Simulation summary

formula  symmetry  case  method  remark  result  measured
Ga2AlSb3  P3m1  (11-20) surface, 6.6 Å film  DFT-PBEsol  -  ionization energy 4.64 eV  -
L10 iron palladium  -  (110) slab, slab thickness = 3.8 Å  DFT-PBE  -  net magnetic moment 1.73 μB/atom  -
Nb₂MoTaHfC₅  Imm2  -  DFT-PBE  -  formation energy -0.57 eV/atom  -
HfZrO4  I-4m2  -  DFT-PBEsol  -  elastic constant C44 21.49 GPa  -
ZnSiN2  R3m  neutral Zn-on-Si antisite, 28-atom cell  DFT-PBEsol  doubtful  net spin moment of the cell 0.211 μB; largest spin moment on one atom 0.057 μB  -
L12 Pt3Mn  Pm-3m  (111) surface, 9.1 Å film  RPBE  doubtful  density of states within about 0.2 eV of the Fermi level 0.971 states/eV per atom  -
Pd₂CaAs₂  I4/mmm  (100) slab, slab thickness = 4.4 Å  PET-OMat-S (machine-learned potential)  -  surface energy 0.63 J/m2  -
molybdenum(IV) sulfide  -  neutral Mo-on-S antisite defect (MoS) in a sheet, molybdenum-rich, 36 atoms/cell  MACE-MPA-0 (machine-learned potential)  -  formation energy 3.10 eV  -
fct PtCo  -  (110) slab, slab thickness = 3.8 Å  DFT-PBE  -  net magnetic moment 1.24 μB/atom  -
SnGe₇  P3m1  neutral Ge-site vacancy (VGe) (site 6 of 7), 32-atom supercell  HSEsol  doubtful: the moment doesn't fit the electron count, so bands are partly filled on this k-mesh  calculated gap between filled and empty levels 0.000 eV; net spin moment of the cell 1.446 μB; largest spin moment on one atom 0.131 μB  -
Nb₂CN  P3̄m1  (112̄0) slab, slab thickness = 10.5 Å  DFT (LDA)  doubtful: it includes the strain energy of another functional's geometry  surface energy 3.47 J/m2  -
Ga₃TeSe₂  -  2D form  revPBE+D3(BJ)  doubtful: it includes the strain energy of another functional's geometry  energy of mixing from GaSe and GaTe as such sheets 5.176 meV/atom  -
bromargyrite (silver(I) bromide)  -  (001) slab, slab thickness = 11.7 Å  DFT-PBE  -  surface energy 0.11 J/m2  -
antimony(III) selenide  Pnma  2D form, 3L  DFT (LDA)  -  hole mass (harmonic mean over directions) 0.354 m_e  -
o-hafnium dioxide  Pca2₁  -  DFT-PBE  -  volume 11.3 Å³/atom  HfO2 (P21/c): volume = 11.53 Å³/atom (diffraction)
MgHg₂SeTe₂  I4̄m2  (100) slab, slab thickness = 9.2 Å  PBEsol+D3(BJ)  -  ionization energy 5.36 eV  -
SrCaF₄  R3̄m  -  HSE06@PBE  -  calculated smallest direct gap 9.311 eV  -
Hf2MoWO10  Cm  neutral Hf vacancy (site 1 of 2), 28-atom cell  DFT-r2SCAN  doubtful: the average over energy may be far from the value at the Fermi level itself, and can even change the other way  density of states within about 0.4 eV of the Fermi level 0.026 states/eV per atom  -
Ca4ZnO5  I4/m  -  DFT-PBE  -  lattice constant a 7.476 Å; lattice constant c 4.785 Å  -
rock-salt indium(III) nitride  Fm3̄m  (001) slab, slab thickness = 11.6 Å  PW91  -  surface energy 0.82 J/m2  -
BiSb₃Se₂Te₄  Cm  (010) slab, slab thickness = 8.4 Å  DFT-PBE  -  calculated smallest direct gap 1.186 eV  -
Pt₇Ir  Cmmm  In replacing Ir (InIr), 1 out of 4  DFT-PBEsol  -  lattice constant a 5.554 Å; lattice constant b 11.08 Å; lattice constant c 3.916 Å; mean distance from the doped site to its 12 nearest neighbours 2.791 Å; change in volume per atom 0.957 %  -
zinc-blende aluminum arsenide  -  (110) slab, slab thickness = 10.0 Å  DFT-PBE  -  calculated band gap 0.87 eV  bulk AlAs (F-43m): band gap = 2.16 eV
RuTiGe  P4/nmm  -  revPBE  -  density of states within about 0.2 eV of the Fermi level 0.442 states/eV per atom  -